DFT results

AgBSeS in Cc was studied in vdW-DF3-opt1, where its formation energy equals -0.18 eV/atom.

Within PBEsol, LaPt<sub>2</sub>Sb<sub>2</sub>Sr in P-3m1, trigonal is found to have a bulk modulus of 78 GPa.

Experimentally, unstrained AlP (phase not stated) has a band gap of 2.45 eV (approximate). AlP in P4<sub>2</sub>/mnm, tetragonal (-1.5% uniaxial strain along [001]) was studied in HSE06, where its calculated band gap equals 2.50 eV.

Within HSE06, AlAu in P-6m2, hexagonal is found to have a density of states within about 0.2 eV of the Fermi level of 0.241 states/eV per atom and a mean Fermi velocity of 13.52 10⁵ m/s.

As measured, B (amorphous) has a smallest direct gap of 2.08 eV (298 K, onset of direct absorption, tentative assignment, 0.37 um film, optical absorption). alpha-B in R-3m, rhombohedral (at 2.5 GPa) was studied in rSCAN, where its calculated smallest direct gap equals 2.007 eV.

Within PBEsol, Sb2O2S in C2/c (remark: doubtful) is found to have a mean electronic relative permittivity of 8.832 and a long-wavelength refractive index (mean over directions) of 2.972.

GaNaO<sub>8</sub>Se<sub>2</sub> in C2/m, monoclinic was studied in PBEsol, where its bulk modulus equals 38 GPa.

In experiments on Ba2H3I (P-3m1), a = 4.519 Å (single crystal, single-crystal X-ray diffraction). Ba<sub>2</sub>H<sub>3</sub>I in P-3m1, trigonal was studied in r²SCAN, where its lattice constant a equals 4.511 Å, its lattice constant c equals 8.096 Å, its density equals 4.709 g/cm³ and its mean distance to the nearest neighbour equals 2.834 Å.

Ag<sub>2</sub>MgSe<sub>4</sub>Si in I-42m, tetragonal (-1.5% uniaxial strain along [001]) was studied in HSE06, where its calculated band gap equals 1.80 eV.

Within HSE06, InTl<sub>2</sub> in I4/mmm, tetragonal (remark: without LO-TO splitting) is found to have a highest zone-center phonon of 81 cm-1.

Within rVV10, PtTe in R-3m (+0.8% biaxial strain in the (0001) plane) is found to have a density of states within about 0.2 eV of the Fermi level of 0.518 states/eV per atom, a mean Fermi velocity of 7.297 10⁵ m/s, an energy relative to the unstrained cell of 1.379 meV/atom and a mean in-plane stress, positive in tension of 1.087 GPa.

Within PBEsol, tetragonal NiLaCa2Sr in #123 is found to have a density of states within about 0.2 eV of the Fermi level of 0.779 states/eV per atom, a shear modulus (Hill average) of 17.27 GPa, a Young's modulus (Hill average) of 43.23 GPa, an elastic constant C11 of 50.70 GPa, an elastic constant C12 of 11.50 GPa and an elastic constant C13 of 18.79 GPa.